With GGA-PBEsol, we obtain for a 2D slab of SiP (silicon phosphide) (remark: doubtful: it includes the strain energy of another functional's geometry) a formation energy of -0.1 eV per atom.
Calculations on the (11-20) surface of GaAlBAs3 (P3m1) (3.8 Å film) with GGA-PBE yield a surface energy of 0.4 J/m².
With PBE+D3(BJ), we obtain for a 2D slab of SiSSe (P3m1) (2-layer) a mean distance to the nearest neighbour of 2.375 Å, a height between the outermost atoms of 8.661 Å and a mean spacing of the layers of 5.897 Å.
With GGA-PBEsol, we obtain for the point defect Sb_Te in PtSeTe (P3m1) (1-in-9 replacement) a lattice constant a of 3.913 Å, a lattice constant c of 4.931 Å, a mean distance from the doped site to its 3 nearest neighbours of 2.655 Å and a change in volume per atom of -0.181 %.
Calculations on TaW3S4Se4 (P3m1) with PBE+D3(BJ) yield a lattice constant a of 3.252 Å and a lattice constant c of 24.84 Å.
With GGA-PBEsol, we obtain for the (010) surface of MoP2 (Cmc21) (22.3 Å film) a mean distance to the nearest neighbour of 2.265 Å, a distance between the film's outermost nuclei of 21.23 Å and a shortest distance between two atoms of 2.149 Å.
With GGA-PBE, we obtain for Li substituting for Zn in MgZn3O4 (Pm-3m) (1 in 12) a lattice constant a of 4.294 Å, a mean distance from the doped site to its 6 nearest neighbours of 2.179 Å and a change in volume per atom of -1.217 %.
Calculations on a (100)-oriented surface of manganese cobalt boride (MnCoB2) (Pmn2_1) (slab thickness = 9.0 Å) with GGA-PBEsol yield a work function of 5.1 eV.
With LDA, we obtain for the (11-20) surface of Ag3Ge (P-6m2) (7.2 Å film) a surface energy of 1.1 J/m².
Calculations on a neutral Al vacancy (next to 2 Ag, 2 Al, 3 Cu and 3 Ir) in Ir2AgCu2Al5 (Cm) (30-atom cell) with GGA-PBE yield a mean outward shift of the defect site's first shell of neighbours of -0.018 Å and a largest shift of a host atom of 0.318 Å.
Calculations on silver titanium germanide (AgTiGe) (P-62m) with GGA-PBE yield a lattice constant a of 6.738 Å, a lattice constant c of 3.902 Å, a density of 7.414 g/cm³, a mean distance to the nearest neighbour of 2.630 Å and a shortest distance between two atoms of 2.546 Å.
Calculations on wolframite-type scandium tantalate (P2/c) with GGA-PBEsol yield a volume of 12 Å³ per atom.
With GGA-PBE, we obtain for the point defect Ti_Ga in InGaZnO4 (IGZO) (R3m) (1-in-4 replacement) a computed widest gap near the Fermi level of 1.325 eV and a computed gap between filled and empty levels of 0.000 eV. In the lab, undoped InGaZnO4 (R-3m) shows a band gap of 3.27 eV (powder, optical gap).
Calculations on a 2D slab of BiSbSeTe2 (R3m) (2-layer) with PBEsol+D3(BJ) yield an electron effective mass of 0.08 electron masses.
With GGA-PBE, we obtain for a neutral Li vacancy in LiNO3 (R-3c) (30-atom cell) a computed widest gap near the Fermi level of 3.075 eV and a computed gap between filled and empty levels of 0.000 eV.
With GGA-PBE, we obtain for the (11-20) surface of In2PSb (R3m) (8.9 Å film) an electron affinity of 4.0 eV.